Simulation summary

Li4MgZnSiGeO8 (Pm), at 4.5 GPa / PBEsol / V/N 10.0 Å³ per atom
TiSiO$_{4}$ (Cmmm, orthorhombic) / rigid-ion Morse (force field) / V/N 9.4 Å³ per atom
reidite (ZrSiO$_{4}$) / PET-OMAD-S (machine-learned potential) / V/N 9.8 Å³ per atom [expt.: volume = 9.81 Å³/atom (diffraction)]
Nb (Im-3m) / r²SCAN+rVV10 / V/N 18.2 Å³ per atom [expt.: volume = 18.07 Å³/atom (diffraction)]
CrO$_{2}$ (P4$_{2}$nm, tetragonal) / PET-OMat-S (machine-learned potential) (remark: not the ground state) / V/N 10.0 Å³ per atom [expt.: CrO2 (P42/mnm): volume = 9.50 Å³/atom (diffraction)]
Hg$_{2}$SeTe (R3m, rhombohedral), +2% biaxial strain in the (10-10) plane / PBEsol / V/N 32.2 Å³ per atom
Y2GaN3 (P-3m1), at 10 GPa / r2SCAN / V/N 12.2 Å³ per atom
Fe$_{3}$PtNi$_{8}$ (Pmmm, orthorhombic) / PBEsol / V/N 11.1 Å³ per atom